First-principles data

cubic HgTe (No. 216) | GGA-PBE | bulk modulus K 34 GPa; vs experimental value: bulk modulus 47.59 GPa
zinc-blende AlP (No. 216), on the lattice of GaP | GFN1-xTB (tight binding) | bulk modulus K 56 GPa; vs experimental value: unstrained AlP (F-43m): bulk modulus 95 GPa
cubic NbN (No. 225) | PET-MAD-S 1.6 (machine-learned potential) | bulk modulus K 251 GPa; vs experimental value: bulk modulus 319 GPa (on a polycrystal)
InGaSe2 (P4/mmm) | GGA-PBE | bulk modulus K 53 GPa
rock-salt GaN (No. 225) | GGA-PBEsol | bulk modulus K 232 GPa; vs experimental value: bulk modulus 208 GPa (NaCl type, high-pressure phase, equation-of-state fit, high-pressure X-ray diffraction)
trigonal Ga4TeSe2S (No. 156) | PET-MAD-S 1.6+D3(BJ) (machine-learned potential) | bulk modulus K 35 GPa
hexagonal ScZnTl (No. 194) | MACE-MPA-0 (machine-learned potential) | bulk modulus K 75 GPa
HfZrTiN3 (P-3m1), P-3m1 order with 33% unlike pairs | PET-OMAD-S (machine-learned potential) | bulk modulus K 249 GPa